crystal, space group, case, measured, method, remark, result
Na2TeO3, "P-3, trigonal", -, -, DFT-LDA, -, electron band mass 1.10 mₑ
open-framework Si (Si24), -, "neutral monovacancy (V_Si) (site 3 of 3), supercell of 36 atoms", "undoped Si (Cmcm): band gap 1.29 eV (powder, optical absorption edge)", HSE06 hybrid DFT, -, theoretical largest E_g near the Fermi energy 0.292 eV; theoretical energy separation between the highest filled and lowest empty states 0.292 eV
Ta2NbCr3N6, "P31m, trigonal", -, -, optB86b-vdW, doubtful: it includes the strain energy of another functional's geometry, enthalpy of mixing ΔH_mix from the P3m1 end members NbCrN2 and TaCrN2 -3.281 meV/atom
Ge3Si5, "Pmm2, orthorhombic", "Sn at the Ge position (Sn_Ge) (site 1 of 3), site fraction 1/12", -, HSE06@PBE, -, theoretical largest E_g near the Fermi energy 0.867 eV; theoretical energy separation between the highest filled and lowest empty states 0.867 eV
Be2AlGa3O8, "Pm, monoclinic", -, -, GGA-PBE, -, ΔE_f -2.26 eV per atom
Li12Cl9IBr2, "C2/m, monoclinic", -, -, LAK, -, electron band mass 0.47 mₑ
Cu3Sn, Pmmn, "(100) surface, 6.5 Å film", -, revPBE, -, mean density of states in a window of roughly ±0.2 eV centred on E_F 0.376 states/eV per atom
α-NaS, -, "(10-10) face, t_film = 4.4 Å", -, PBE0@PBE, -, electron affinity (EA) 1.44 eV